First-principles data

Q: What does r2SCAN give for tetragonal DyScSb (space group P4/nmm, No. 129) (remark: 4f moments left out; the magnetic order is undecided)?
A: The largest atomic moment is 0.29 μB, the magnetisation is 0.05 T, the size of the spin polarisation at Fermi level is 24 % and the lead of parallel spins over the best other order is 1 meV per magnetic atom.

Q: What does PBEsol give for Ca3Ga2O6 (space group I4/mmm)?
A: The calculated least direct gap is 2.53 eV.

Q: What does PBEsol give for tetragonal La3Cr2N6 (space group I4/mmm, No. 139)?
A: The shear modulus is 83 GPa and the Young's modulus is 216 GPa.

Task: estimate the r2SCAN result for triclinic La8Si8CO28 (space group P1, No. 1) (spin polarization neglected).
Answer: density 5.01 g/cm³ and cohesive energy 6.77 eV/atom

Q: What does r2SCANh give for cubic yttrium platinum antimonide (space group F-43m, No. 216)?
A: The calculated least direct gap is 0.92 eV, the calculated band gap with spin-orbit coupling is 0.70 eV, the density is 9.50 g/cm³ and the energy above competing phases is -198 meV/atom.
When YPtSb (F-43m) is measured, the band gap is 0.16 eV (high-temperature resistivity).

Task: estimate the HSE06 result for TlPt2S3 (space group P-3m1).
Answer: calculated least direct gap 1.77 eV, calculated band gap with spin-orbit coupling 1.69 eV, density 8.33 g/cm³ and energy above competing phases -38 meV/atom

Task: estimate the r2SCAN result for orthorhombic CaGa2B2O7 (011) (space group Cmcm, No. 63).
Answer: surface energy 1.19 J/m²

Task: estimate the r2SCAN+rVV10 result for trigonal Sr2Bi2S5 (space group P-3m1, No. 164).
Answer: volume 26.6 Å³ per atom

Task: estimate the r2SCAN+rVV10 result for cubic titanium(IV) carbonate (space group Pa-3, No. 205).
Answer: volume 11.6 Å³ per atom

Q: What does r2SCAN give for orthorhombic GdMg2Au (space group Cmcm, No. 63)?
A: The largest atomic moment is 7.24 μB, the magnetisation is 0.00 T, the size of the spin polarisation at Fermi level is 0.00 % and the lead of parallel spins over the best other order is -7 meV per magnetic atom.

Q: What does r2SCAN give for triclinic FeTi16Sn3O40 (space group P1, No. 1)?
A: The volume is 10.7 Å³ per atom.

Q: What does r2SCAN give for Ti6Co5 (space group Cmmm)?
A: The volume is 14.0 Å³ per atom.